Calculated properties

## Cu2SnS3 (Imm2), at 12 GPa
DFT-LDA results
remark: without LO-TO splitting
highest phonon wavenumber at q = 0 (without LO–TO splitting): 413 cm-1

## Ag3NbS2Se2 (Cmm2, orthorhombic)
r²SCAN results
⟨ε_∞⟩: 5.001
directionally averaged long-wavelength refractive index: 2.236

## Zr3SeS2 (R32, rhombohedral)
HSE results
E_f: -1.75 eV/atom

## BaSrH2N2 (Amm2, orthorhombic)
GGA-PBEsol results
highest Gamma-point phonon wavenumber of the calculated cell: 3181 cm-1
ΔE_mix vs. Cmcm SrHN and Cmcm BaHN: 21.84 meV/atom

## CsRb3Se2 (P-4m2), on the lattice of CsRb3S2
r²SCAN-L results
calculated direct gap E_g,dir: 2.164 eV

## CdZn3O4 (P-4m2, tetragonal), -1% uniaxial strain along [001]
MACE-MPA-0 (machine-learned potential) results
volume: 13.4 Å³/atom

## K2GaInO4 (P2/m)
GGA-PBEsol results
calculated E_g: 2.41 eV

## MgHfF6 (C2/m, monoclinic)
HSE results
calculated E_g: 9.74 eV

## MgSc2GeO6 (P-3m1, trigonal)
LDA+SOC results
softest optical mode frequency at q = 0 (negative if unstable): 52.93 cm-1

## NbTi3Sb2P2 (P3m1, trigonal), +3% uniaxial strain along [0001], other dimensions held
r²SCAN results
remark: without LO-TO splitting
highest phonon wavenumber at q = 0 (without LO–TO splitting): 399 cm-1

## AuCu2Zn (P4/mmm, tetragonal)
r²SCAN results
electronic density of states near the Fermi level (within about 0.2 eV): 0.288 states/eV per atom
⟨v_F⟩: 10.55 10⁵ m/s

## Cu3Si (Pm-3m, cubic)
r²SCAN results
volume: 11.6 Å³/atom

## ScIn2Al (P4/mmm, tetragonal), on the lattice of YIn2Al
rVV10 results
electronic density of states near the Fermi level (within about 0.2 eV): 0.528 states/eV per atom

## TaRh (P4/mmm)
r²SCAN results
cell length a: 2.857 angstrom
unit cell dimension c: 3.825 angstrom
density: 15.10 g/cm3
mean nearest-neighbour (NN) spacing: 2.782 angstrom
average distance d_avg from Ta to the 12 nearest atoms: 2.807 angstrom

## MgGa2Te4 (I-4, tetragonal)
GGA-PBEsol results
softest optical mode frequency at q = 0 (negative if unstable): 53.77 cm-1
⟨ε_∞⟩: 9.282
directionally averaged lattice thermal conductivity κ_L at room temperature: 2.733 W/m-K
lattice thermal conductivity κ_⊥ (normal to c) at room temperature: 2.391 W/m-K
κ_L along the c axis at room temperature: 3.416 W/m-K
direction-averaged lattice contribution to the thermal conductivity at room temperature with every element isotopically pure: 2.780 W/m-K

## CaY3Pt4Cd2 (C2, monoclinic)
PET-OMAD-S (machine-learned potential) results
volume: 21.2 Å³/atom

## Cd3ZnS2Te2 (P3m1)
r²SCAN results
remark: without LO-TO splitting
highest phonon wavenumber at q = 0 (without LO–TO splitting): 306 cm-1

## Pb3S2Se (P-3m1, trigonal)
r²SCAN results
stiffness matrix element C33: 81.95 GPa
stiffness matrix element C44: 46.29 GPa
Poisson's ratio from the Hill-averaged bulk and shear moduli: 0.264
aggregate compressional wave velocity V_P: 3.563 km s⁻¹
transverse acoustic velocity v_T in polycrystalline form: 2.017 km s⁻¹
elastic-constant Debye temperature T_D: 221.1 K

## LiKMoO4 (I-4)
DFT-LDA results
remark: doubtful
hole effective mass m_h* harmonically averaged over directions: 4.989 mₑ

## Ag2CdSnSe4 (I-42m, tetragonal), +4.5% biaxial strain in the (110) plane, other dimensions held
HSE results
calculated direct gap E_g,dir: 0.642 eV
energy relative to the unstrained structure: 33.77 meV/atom
mean in-plane stress (negative in compression): 3.863 GPa

## TaNbPt2S6Se2 (Cm, monoclinic), -4.5% biaxial strain in the (001) plane
rVV10 results
cell length a: 10.96 angstrom
length of lattice vector b: 6.750 angstrom
unit cell dimension c: 8.301 angstrom
density: 7.324 g/cm3
mean nearest-neighbour (NN) spacing: 2.444 angstrom
shortest Nb–neighbor distance in the first coordination shell: 2.385 angstrom

## LaLuCu2O2Se2 (P4mm), -2% biaxial strain in the (100) plane
r²SCAN+D4 results
volume: 16.3 Å³/atom

## post-perovskite MgGeO3 (Cmcm), +2% biaxial strain in the (010) plane
HSE results
calculated E_g: 4.32 eV
experimental value: unstrained MgGeO3 (Pbca): optical gap = 5.68 eV (polycrystal, 295 K, diffuse reflectance)

## Sc2ZrTe4 (Cmmm)
r²SCAN results
E_f: -1.28 eV/atom